| formula | symmetry | system | expt. | method | remark | result |
|---|---|---|---|---|---|---|
| ZrPt3Se5Te3 | P3m1 | +1% (0001) biaxial strain | - | PBE+D3(BJ) | - | volume 23.0 Å³/atom |
| ordered NiGe0.25Si0.75 | R3 | - | - | r2SCAN | - | volume 11.5 Å³/atom |
| PbSnSTe | R3m | under 2 GPa | - | LDA | - | volume 26.4 Å³/atom |
| Fe4Co2PtNi | C2/m | - | - | PET-OMat-S (machine-learned potential) | - | volume 12.0 Å³/atom |
| SnSiO4 | Cc | +3.6% shear strain between [010] and [001] | - | PBE | - | mean distance to the nearest neighbour 1.685 Å; shortest distance from Si to its first shell of neighbours 1.618 Å; longest distance from Si to its first shell of neighbours 1.650 Å |
| zinc-blende CdTe | F-43m | +1% biaxial strain in the (111) plane | unstrained CdTe (F-43m): highest zone-centre phonon = 141 cm⁻¹ (Raman scattering) | bond-order (force field) | without LO-TO splitting | top optical phonon 182 cm-1 |
| Ga3ScO6 | R3 | - | - | MACE-MPA-0 (machine-learned potential) | - | shear modulus (Hill average) 74.69 GPa; Young's modulus (Hill average) 197.0 GPa; elastic constant C11 317.4 GPa; elastic constant C12 155.6 GPa; elastic constant C13 108.8 GPa; elastic constant C33 265.7 GPa |
| CoPd2Si6 | P-3m1 | - | - | PBE | - | volume 15.0 Å³/atom |
| ordered PbS0.5Se0.5 | R-3m | +1.5% (0001) biaxial strain | - | PBE | - | energy relative to the unstrained cell 2.834 meV/atom; mean in-plane stress, positive in tension 1.078 GPa |
| cubic titanium disulfide | - | under 4 GPa | TiS2 (1T, P-3m1) at ambient pressure: band gap = 0.17 eV | PBE+U | - | theoretical band gap 0.00 eV |
| TiNbCN | P4/mmm | - | - | WC | without LO-TO splitting | top optical phonon 615 cm-1 |
| ordered Mg1.5Zn1.5WN4 | Pm | +3% (001) biaxial strain | - | PBEsol | - | lattice constant a 5.425 Å; lattice constant b 6.821 Å; lattice constant c 5.578 Å; density 6.024 g/cm³; mean distance to the nearest neighbour 1.949 Å; shortest distance from Mg to its first shell of neighbours 2.070 Å |
| SnPb3Si | R3m | - | - | PET-MAD-S 1.6 (machine-learned potential) | - | energy of formation 0.29 eV/atom |
| CsCl-type InLa | Pm-3m | - | - | PET-OMat-S (machine-learned potential) | - | volume 31.1 Å³/atom |
| InSbSe3 | R3m | -0.75% (0001) biaxial strain | - | MACE-MPA-0+D3(BJ) (machine-learned potential) | without LO-TO splitting | top optical phonon 220 cm-1 |
| NaGeI3 | Pm-3m | - | - | HSE06 | - | theoretical smallest direct gap 0.341 eV |
| Hf6FeGa2 | P-62m | - | - | PBEsol | - | volume 18.5 Å³/atom |
| ordered FeSn0.25Ge1.75 | Amm2 | - | - | LDA | - | net moment 0.42 μB/atom |
| orthorhombic tridymite (silica) | C2221 | [010] axis strained uniaxially by +3% | unstrained SiO2 (phase not stated): band gap = 9.0 eV (300 K) | HSE06+D3(BJ)-ATM | - | theoretical band gap 7.32 eV |
| NaAuC2N2 | R-3 | -0.5% (0001) biaxial strain | - | SevenNet-l3i5 (machine-learned potential) | - | volume 18.2 Å³/atom |
| ordered Sc0.5Al0.5N | P3m1 | [11-20] axis strained uniaxially by +1.2% | - | PBE | - | lattice constant a 3.343 Å; lattice constant c 5.179 Å; density 3.287 g/cm³; mean distance to the nearest neighbour 1.952 Å; shortest distance from Sc to its first shell of neighbours 2.035 Å; longest distance from Sc to its first shell of neighbours 2.167 Å |
| WS2 (tungsten disulfide) | P63/mmc | in the WSe2 lattice | unstrained WS2 (P63/mmc): bulk modulus = 61 GPa | rev-vdW-DF2 | - | bulk modulus 26 GPa |
| ordered SnS1.25Se0.25Te0.5 | Cm | +4.5% (010) biaxial strain | - | PBEsol | - | volume 27.5 Å³/atom |
| InGaPSb | Pmm2 | +1.6% biaxial strain in the (010) plane, other dimensions held | - | PBEsol | - | lowest optical phonon at the zone centre (negative if imaginary) 56.98 cm⁻¹ |
| ordered Ge1.5Si1.5N4 | C2 | -1.2% (010) biaxial strain | - | PBE0@PBE | - | theoretical band gap 5.05 eV |
| Be4TeO7 | F-43m | -0.5% biaxial strain in the (111) plane | - | r2SCAN | - | theoretical smallest direct gap 2.204 eV |
| anatase hafnia | - | - | HfO2 (monoclinic, P21/c): smallest direct gap = 5.61 eV (powder, 300 K, diffuse reflectance) | PBE | - | theoretical smallest direct gap 4.676 eV |
| Ga2NSb | P3m1 | in the Ga2NAs lattice | - | PBE | - | density of states within about 0.2 eV of the Fermi level 0.273 states/eV per atom; mean Fermi velocity 5.171 10⁵ m/s |
| Sc2Ru3Ni3C2 | P-4m2 | - | - | revPBE | - | energy of formation -0.30 eV/atom |
| ordered Sn0.3Si0.7 | I-4m2 | - | - | PET-OMAD-S (machine-learned potential) | - | volume 23.8 Å³/atom |
| BiSbO4 (bismuth antimonate) | Cmmm | [001] axis strained uniaxially by +0.8% | - | PBE | - | lattice constant a 7.174 Å; lattice constant b 7.419 Å; lattice constant c 3.336 Å; density 7.383 g/cm³; mean distance to the nearest neighbour 2.075 Å; shortest distance from Sb to its first shell of neighbours 1.971 Å |
| InGa2Al2Sb5 | Imm2 | - | - | PBEsol | - | volume 30.0 Å³/atom |